delta-MgB2H8, biaxial ε∥ = +0.5%, (100) plane / LDA / calculated bandgap energy: 5.28 eV
Sc4TiMn24 in I-43m / PBE / magnetization M: 0.21 μB/atom
zirconium selenide (ZrSe2), two-dimensional (2D) nanosheet, +3% in-plane uniaxial strain perpendicular to the shortest lattice vector / PBEsol / valence band maximum below the vacuum level: 5.54 eV
strontium copper manganese arsenide (SrCuMnAs2) in I-4m2, #119 / PBEsol / density of states within about 0.2 eV of the Fermi energy: 0.405 states/eV per atom / degree of spin polarisation around EF: 11.93 % / maximum site-projected spin moment: 3.267 μ_B
SnZnSSe in R3m / LDA / lowest Γ-point phonon frequency excluding acoustic modes (imaginary reported as negative): 36.90 cm^-1
tin oxide (SnO2) in P4_2/mnm, #136, in the RuO2 lattice / HSE06 / calculated smallest direct gap: 4.463 eV [measured: unstrained SnO2 (rutile, P42/mnm): band gap = 3.5 eV]
Ti2MoAlC2 in P63mc, at 2.5 GPa / PBE / lattice parameter along the a axis: 3.038 angstrom / cell length c: 18.46 angstrom / ρ_calc: 5.463 g/cc / ⟨dNN⟩: 2.213 angstrom / distance from aluminum to the closest atom in its first coordination shell: 2.792 angstrom / longest Al–X distance (X = first-shell neighbor): 3.038 angstrom
InGaPSb in Pmm2, #25, +2% equibiaxial strain in (001), other strain components zero / PBE / lowest Γ-point phonon frequency excluding acoustic modes (imaginary reported as negative): 59.01 cm^-1
Sn2GeSi in R3m, +3.6% biaxial strain in the (0001) plane / GFN1-xTB (tight binding) / atomic volume: 28.9 Å³/atom
hafnium zirconium oxide (HfZr3O8) in C222, #21, biaxial ε∥ = +1.5%, (100) plane / PBE / calculated smallest direct gap: 4.031 eV
scandium gold germanide (ScAuGe) in P4/nmm, #129 / PBE / atomic volume: 22.2 Å³/atom [measured: ScAuGe (P63mc): volume = 18.34 Å³/atom (diffraction)]
Al7P3As4 in C2, +2% biaxial strain in the (001) plane / PBE / longest As–X distance (X = first-shell neighbor): 2.508 angstrom / perpendicular strain ε⊥ along the (001) normal: -1.491 %